DFT results

Formula	Space group	System	Theory	Remark	Result	measured
wolframite-type ScNbO4	P2/c, monoclinic	(001) surface plane, 7.6 Å film	r²SCAN	-	ionization potential 6.77 eV	-
FeO (iron oxide)	P42/mmc, tetragonal	-	r²SCAN	not the ground state; doubtful	volume 11.8 Å³ per atom	FeO (R-3m): volume 10.05 Å³/atom (10 K, diffraction)
intermetallic CuZn	R-3m, rhombohedral	-	GGA-PBEsol	-	density of states within about 0.2 eV of the Fermi level 0.271 states/eV per atom; mean Fermi velocity 11.52 10⁵ m/s	-
LiFeP	P4/nmm	neutral O interstitial, 24-atom cell	GGA-PBE	-	largest shift of a host atom 0.937 Å	-